Sr₂Ir [Fm3̄m] by PET-OMAD-S (machine-learned potential) → G_VRH 18.95 GPa, Young's modulus (Voigt–Reuss–Hill average) 49.62 GPa, elastic constant C11 93.24 GPa, elastic constant C12 18.41 GPa, elastic constant C44 11.57 GPa, Poisson's ratio (Voigt–Reuss–Hill average) 0.309
HgSnAs₂ [I4̄2d] by LDA → volume per atom 27.3 A^3/atom
stannic oxide [Ibam] by LDA → volume per atom 16.7 A^3/atom; vs lab value: SnO2 (P42/mnm): volume = 11.91 Å³/atom (diffraction)
Zr2Ni2Si [Immm] by LDA → density of states N(E) averaged over approximately E_F ± 0.2 eV 0.896 states/eV per atom
BaMgS2O8 [R-3], +2.4% biaxial strain in the (10-10) plane, other dimensions held by HSE06 → calculated E_g 7.84 eV
CdSn₂Se₂Te [P3m1], -1.5% equibiaxial strain in (0001) by r²SCAN → softest optical mode frequency at q = 0 (negative if unstable) 47.12 cm-1
Na₂HgBr₃Cl [Cm] by r²SCAN (remark: doubtful) → directional harmonic mean hole mass ⟨1/m_h*⟩⁻¹ 1.236 m0
TiIr₂In [I4/mmm], with the lattice vectors of HfIr₂In by GGA-PBEsol → density of states N(E) averaged over approximately E_F ± 0.2 eV 0.301 states/eV per atom, average v_F 6.584 10⁵ m/s, intraband plasma energy for polarisation parallel to the c axis 7.452 eV, out-of-plane (c-axis) ρλ product 6.152 10⁻¹⁶ Ω m²
Ta₄Mo₃ [R3̄m] by MACE-MPA-0 (machine-learned potential) → G_VRH 87.29 GPa, Young's modulus (Voigt–Reuss–Hill average) 235.8 GPa, elastic constant C11 372.8 GPa, elastic constant C12 201.2 GPa, elastic constant C13 218.5 GPa, elastic constant C33 351.6 GPa
Yb₂ScInO [P4/mmm] by PBEsol+U (remark: 4f levels left out) → calculated E_g 0.00 eV
Pb₃Hg₂SSe₄ [R3m] by r²SCAN → m_e* 0.10 m0
Al₃BN₂As₂ [P3m1] by HSE06 → softest optical mode frequency at q = 0 (negative if unstable) 64.01 cm-1
laitakarite (Bi₄Se₃), +3% equibiaxial strain in (0001) by vdW-DF3-opt1 → calculated E_g 0.00 eV
NiPbO₃ [R3̄] by HSEsol (remark: without LO-TO splitting) → ω_max(Γ) 735 cm-1
Co2FeSn3 [Cmmm] by GGA-PBEsol (remark: not the ground state; without LO-TO splitting) → ω_max(Γ) 274 cm-1
CdRh₂Al [Fm3̄m] by PET-OMAD-S (machine-learned potential) → bulk modulus 181 GPa
Li₂YLuSeS₃ [Pm] by AM05 (remark: doubtful) → m_e* 0.43 m0
HfPd₃ [Pm3̄m] by MS-PBEl → density of states N(E) averaged over approximately E_F ± 0.4 eV 0.302 states/eV per atom
In₂NSb [Pmc2₁] by r²SCAN+SOC → density of states N(E) averaged over approximately E_F ± 0.2 eV 0.176 states/eV per atom
Ga2NAs [P3m1], +1% biaxial strain in the (11-20) plane by r²SCAN → out-of-plane strain ε_⊥ for the (112̄0) orientation -0.884 %
CaMgZn2Al [I-4m2], +0.75% biaxial strain in the (001) plane by HSE06 → calculated E_g 0.00 eV
YRh [P2₁/m] by r²SCAN → density of states N(E) averaged over approximately E_F ± 0.4 eV 0.397 states/eV per atom, highest Γ-point phonon frequency of the simulation cell 175.2 cm-1
Be₂Si₂As₃P [C2] by r²SCAN → ε(0) 10.4
Pb₃Sn₃S₂Se₄ [P3̄m1], +1.5% strain applied along the [11̄00] axis by PET-OMAD-S (machine-learned potential) → volume per atom 26.5 A^3/atom